1. ZnGaAlO4 (Imma), +1.2% biaxial strain in the (001) plane: PBEsol longest distance from Ga to its first shell of neighbours 1.995 Å, strain normal to the (001) plane -1.342 %
2. NaSb2NbO6 (P4mm, tetragonal), at 2 GPa: PBE+D3(BJ) lattice constant a 3.832 Å, lattice constant c 9.581 Å, density 5.374 g/cm³, mean distance to the nearest neighbour 2.071 Å, longest distance from Sb to its first shell of neighbours 2.245 Å, change in volume -2.381 %
3. Mn3Fe5 (Cmm2): PET-OMat-S (machine-learned potential) (remark: without LO-TO splitting) highest zone-center phonon frequency 305 cm⁻¹
4. HgMg2SSe2 (Imm2): PBE calculated band gap 1.1 eV
5. PbAg2 (P6/mmm, hexagonal): PBE (remark: doubtful) density of states within about 0.2 eV of the Fermi level 0.336 states/eV per atom, mean Fermi velocity 8.389 10⁵ m/s
6. GeSi11 (Cm, monoclinic), -0.8% biaxial strain in the (001) plane: GFN1-xTB (tight binding) volume 22 Å³ per atom
7. red copper oxide (Pn-3m, cubic), +2% uniaxial strain along [111]: PET-OMat-S (machine-learned potential) volume 13 Å³ per atom [experiment: unstrained Cu2O (Pn-3m): volume = 12.96 Å³/atom (diffraction)]
8. HfZrPb2O6 (P4mm, tetragonal), on the lattice of Pb2ZrTiO6: PBEsol mean distance to the nearest neighbour 2.098 Å, mean distance from the Hf site to its 5 nearest neighbours 2.007 Å
9. Ru3Mo (P3m1, trigonal), +2% uniaxial strain along [0001]: r2SCAN volume 14 Å³ per atom
10. gallium(III) antimonide (Cmcm, orthorhombic): PET-MAD-S 1.6 (machine-learned potential) volume 23 Å³ per atom
11. VReS2Te2 (P-6m2): rev-vdW-DF2 density of states within about 0.2 eV of the Fermi level 0.710 states/eV per atom
12. Zn3CdS2Se2 (P3m1, trigonal), at 2 GPa: PBE lowest optical phonon at the zone centre (negative if imaginary) 32.88 cm⁻¹